First-principles data

When trigonal titanium dioxide (P3121) is calculated with LDA (remark: without LO-TO splitting), the highest optical phonon frequency at Γ is 998 cm^-1. Measurements on TiO2 (rutile, P42/mnm) find a highest zone-centre phonon of 826 cm⁻¹ (B2g, highest Raman-active mode).
When tetragonal Al2NiRu (P4/mmm) is calculated with PBE (remark: without LO-TO splitting), the highest optical phonon frequency at Γ is 373 cm^-1.
We ran PET-OMat-S+D3(BJ) (machine-learned potential) on tetragonal SnMg2SiN4 (I-4) (+1.5% axial strain in the [100] direction) (remark: without LO-TO splitting) and found that its highest optical phonon frequency at Γ is 766 cm^-1.
We ran GFN1-xTB (tight binding) on SnSi3 (P3m1) (at 3 GPa) (remark: without LO-TO splitting) and found that its highest optical phonon frequency at Γ is 476 cm^-1.
We ran MACE-MPA-0 (machine-learned potential) on orthorhombic Cu2NiIr (Pmm2) (remark: without LO-TO splitting) and found that its highest optical phonon frequency at Γ is 219 cm^-1.
When rhombohedral TiSnY2O6 (R32) is calculated with MACE-MPA-0+D3(BJ) (machine-learned potential) (remark: without LO-TO splitting), the highest optical phonon frequency at Γ is 644 cm^-1.
When BaFe2ZrO6 (R3) is calculated with rigid-ion Morse (force field) (remark: without LO-TO splitting), the highest optical phonon frequency at Γ is 810 cm^-1.
We ran PET-OMat-S (machine-learned potential) on Ni3AgCuIn (P-6m2) (remark: without LO-TO splitting) and found that its highest optical phonon frequency at Γ is 241 cm^-1.
When ScAl2N3 (P63mc) (+2.25% shear strain between [1-100] and [11-20]) is calculated with r2SCAN (remark: without LO-TO splitting), the highest optical phonon frequency at Γ is 840 cm^-1.
We ran MACE-MPA-0 (machine-learned potential) on orthorhombic Pb3Ge3Si4 (Imm2) (remark: doubtful: it relaxed to a cell whose proportions differ from the given one's by over 8%; without LO-TO splitting) and found that its highest optical phonon frequency at Γ is 362 cm^-1.
When hexagonal silica (P6422) is calculated with PET-OMat-S (machine-learned potential) (remark: without LO-TO splitting), the highest optical phonon frequency at Γ is 1167 cm^-1. Measurements on SiO2 (P42/mnm) find a highest zone-centre phonon of 966.2 cm⁻¹ (Raman).
We ran PBEsol on hexagonal Cd2SSe (P-6m2) (+2.4% (0001) biaxial strain) (remark: without LO-TO splitting) and found that its highest optical phonon frequency at Γ is 202 cm^-1.
We ran PET-OMat-S (machine-learned potential) on monoclinic ZnFeB8 (C2/m) (remark: without LO-TO splitting) and found that its highest optical phonon frequency at Γ is 871 cm^-1.
When Se (P3121) is calculated with PBE+D4+SOC (remark: without LO-TO splitting), the highest optical phonon frequency at Γ is 201 cm^-1. Measurements on Se (trigonal, P3121) find a highest zone-centre phonon of 29.5 meV (A1 mode, Raman).
We ran r2SCAN on L12 Cu3Ag (Pm-3m) (+2% biaxial strain in the (001) plane) (remark: without LO-TO splitting) and found that its highest optical phonon frequency at Γ is 220 cm^-1.
When stannite HgCu2GeS4 is calculated with SevenNet-0+D3(BJ) (machine-learned potential) (remark: without LO-TO splitting), the highest optical phonon frequency at Γ is 355 cm^-1.
When orthorhombic WTa (Cmmm) is calculated with PBEsol (remark: without LO-TO splitting), the highest optical phonon frequency at Γ is 200 cm^-1.
We ran PBEsol on trigonal Al2InN3 (P3m1) (-4.5% biaxial strain parallel to (0001), zero out-of-plane strain) (remark: without LO-TO splitting) and found that its highest optical phonon frequency at Γ is 863 cm^-1.
When L10 FeNi (-4.5% (001) biaxial strain) is calculated with EAM (force field) (remark: without LO-TO splitting), the highest optical phonon frequency at Γ is 480 cm^-1.
We ran PET-MAD-S 1.6 (machine-learned potential) on trigonal ZrSiC2 (P3m1) (remark: without LO-TO splitting) and found that its highest optical phonon frequency at Γ is 890 cm^-1.
When rock-salt ScN (Fm-3m) is calculated with rev-vdW-DF2 (remark: without LO-TO splitting), the highest optical phonon frequency at Γ is 295 cm^-1. In the lab, ScN (Fm-3m) shows a highest zone-centre phonon of 340.7 cm⁻¹ (film, spectroscopic ellipsometry).
We ran PBE+D3(BJ) on tetragonal PbOS (P4/nmm) (remark: without LO-TO splitting) and found that its highest optical phonon frequency at Γ is 494 cm^-1.
When tetragonal sodium lanthanum titanate (I-42m) is calculated with PBEsol (remark: without LO-TO splitting), the highest optical phonon frequency at Γ is 818 cm^-1.
When In3PAs2 (Imm2) is calculated with LDA (remark: without LO-TO splitting), the highest optical phonon frequency at Γ is 316 cm^-1.
We ran r2SCAN on wurtzite gallium arsenide (-2.4% (0001) biaxial strain) (remark: without LO-TO splitting) and found that its highest optical phonon frequency at Γ is 281 cm^-1. In the lab, GaAs (P63mc) shows a highest zone-centre phonon of 267 cm⁻¹ (nanostructure, Raman scattering at room temperature).
We ran PBE on orthorhombic Hf2GeO6 (Immm) (remark: without LO-TO splitting) and found that its highest optical phonon frequency at Γ is 658 cm^-1.
We ran PBE on SnSiC2 (P63mc) (-1.5% uniaxial strain along [0001], other dimensions held) (remark: without LO-TO splitting) and found that its highest optical phonon frequency at Γ is 880 cm^-1.
When rhombohedral bismuth arsenide (R3m) is calculated with vdW-DF-C09 (remark: without LO-TO splitting), the highest optical phonon frequency at Γ is 150 cm^-1.
We ran MACE-MPA-0 (machine-learned potential) on Pb2SSe (P4/mmm) (-2% uniaxial strain along [001]) (remark: without LO-TO splitting) and found that its highest optical phonon frequency at Γ is 105 cm^-1.
When tetragonal FeMn2CSn (P4/mmm) is calculated with SevenNet-0 (machine-learned potential) (remark: without LO-TO splitting), the highest optical phonon frequency at Γ is 476 cm^-1.
When hexagonal AlBNAs (P-6m2) (pressurized to 1.5 GPa) is calculated with PBE+D3(BJ) (remark: without LO-TO splitting), the highest optical phonon frequency at Γ is 969 cm^-1.
We ran MACE-MPA-0 (machine-learned potential) on orthorhombic Mo2Ti2CN (Cmmm) (remark: without LO-TO splitting) and found that its highest optical phonon frequency at Γ is 585 cm^-1.